| Compound | Symmetry | Case | Functional | Remark | Result | expt. |
|---|---|---|---|---|---|---|
| monoclinic Au$_2$Ga$_2$TeSe$_3$ | C2, #5 | - | r2SCANh | - | theoretical energy band gap 1.0 eV | - |
| rhombohedral ordered In$_{0.8}$Al$_{0.2}$N | R3m, #160 | - | r2SCANh | - | theoretical smallest direct gap 0.901 eV | - |
| monoclinic BaAlGaO$_4$ | Cc, #9 | - | PBEsol | - | v$_L$ (polycrystal) 5.334 km s⁻¹; v$_t$ (polycrystal) 2.816 km s⁻¹; Θ$_D$ (elastic) 378.9 K | - |
| CdI2-type germanium diiodide | P-3m1, #164 | - | HSE06 | - | theoretical energy band gap 2.6 eV | band gap = 2.59 eV (optical measurement) |
| rhombohedral Na$_2$PtBr$_6$ (sodium hexabromoplatinate(IV)) | R-3, #148 | - | LDA | - | CBM effective mass 1.68 m₀ | - |
| rhombohedral BaMgTe$_2$ | R3m, #160 | - | PET-MAD-S 1.6 (machine-learned potential) | - | lowest Γ-point phonon frequency excluding acoustic modes (imaginary reported as negative) 76.91 cm⁻¹; orientation-averaged phonon thermal conductivity at 300 K 1.978 W/(m·K); in-plane (⊥ c) lattice thermal conductivity at 300 K 1.755 W/(m·K); κ$_L$,c(300 K) 2.425 W/(m·K); directionally averaged lattice thermal conductivity at 300 K without isotope scattering 1.997 W/(m·K) | - |
| rhombohedral AgNaSn$_2$Cl$_6$ | R3, #146 | - | PBEsol | without LO-TO splitting | top zone-centre optical mode 237 cm⁻¹ | - |
| K2NiF4-type Ba$_2$ZrO$_4$ | - | +2% uniaxial strain along [100] | r²SCAN | - | c 13.39 angstrom; ρ$_{calc}$ 5.952 g cm⁻³; average distance from each atom to its closest neighbor 2.254 angstrom; longest Ba–X distance (X = first-shell neighbor) 2.996 angstrom; avg. transverse strain ε$_T$ -0.444 % | unstrained Ba2ZrO4 (I4/mmm): a = 4.205, c = 13.587 Å (diffraction) |